First-principles data

| crystal | space group | system | functional | remark | result | experiment |
|---|---|---|---|---|---|---|
| Co2Ga3 | P-3m1 | uniaxial strain ∥ [0001]: +2%, transverse dimensions constant | r2SCAN | - | mean distance to the closest neighbouring atom 2.429 Å; shortest Ga–X distance (X in the first shell) 2.403 Å; distance from gallium to the furthest atom in its first coordination sphere 2.913 Å | - |
| HfCo2NiSi5 | P3m1 | uniaxial [0001] strain of -0.8% | MACE-MPA-0 (machine-learned potential) | - | strain energy 0.519 meV per atom; uniaxial stress σ (positive in tension) -1.471 GPa | - |
| In2AsB2P5 | I-4m2 | - | HSE06 | - | average DOS within approximately ±0.2 eV of the Fermi level 0.388 states/eV per atom | - |
| CaGe2S3 | I4/mmm | - | TASK | - | hole effective mass mh* harmonically averaged over directions 0.096 m0 | - |
| Ru7Co | Fm-3m | biaxially strained by -1.6% in the (001) plane | HSE12 | - | V/N 12.6 Å^3/atom | - |
| WTi5ZrN7 | R3m | - | LDA | - | average DOS within approximately ±0.4 eV of the Fermi level 0.419 states/eV per atom | - |
| ZnWN2 | P63mc | - | LDA | - | average DOS within approximately ±0.2 eV of the Fermi level 0.032 states/eV per atom | - |
| UIr2 | Fd-3m | - | r2SCAN | doubtful | V/N 17.8 Å^3/atom | volume 17.64 Å³/atom (diffraction) |
| AlCrRh4Ga2 | P4/mmm | at p = 6 GPa | PBEsol | - | V/N 13.0 Å^3/atom | - |
| Mg2HfZrIr2Ga2 | P-4m2 | - | GAM | - | V/N 17.4 Å^3/atom | - |
| Pt2CuGa | P4/mmm | - | PET-OMat-S (machine-learned potential) | - | ΔEf -0.47 eV per atom | - |
| Al7PSb6 | I-4m2 | - | r2SCAN | - | K0 59 GPa | - |
| Ca2CrTaO6 | C2/m | - | r2SCAN | - | maximum local spin moment 2.788 μ_B | - |
| C4H5BrClN3 | P-1 | at p = 1.5 GPa | HLE17 | doubtful | electron effective mass 5.95 m0 | - |
| C49 HfGe2 | - | - | r2SCAN | - | length of lattice vector a 3.782 Å; b 15.03 Å; c lattice constant 3.742 Å; volumetric mass density 10.12 g/cc; mean distance to the closest neighbouring atom 2.664 Å; shortest Hf–X distance (X in the first shell) 2.754 Å | a = 3.793 Å (polycrystal, powder X-ray diffraction, on the paper's own axes) |
| MoRhCoCu | F-43m | - | r2SCAN | not the ground state | elastic modulus C12 223.5 GPa; elastic modulus C44 103.4 GPa; maximum local spin moment 1.458 μ_B; ν (Hill average) 0.424 | - |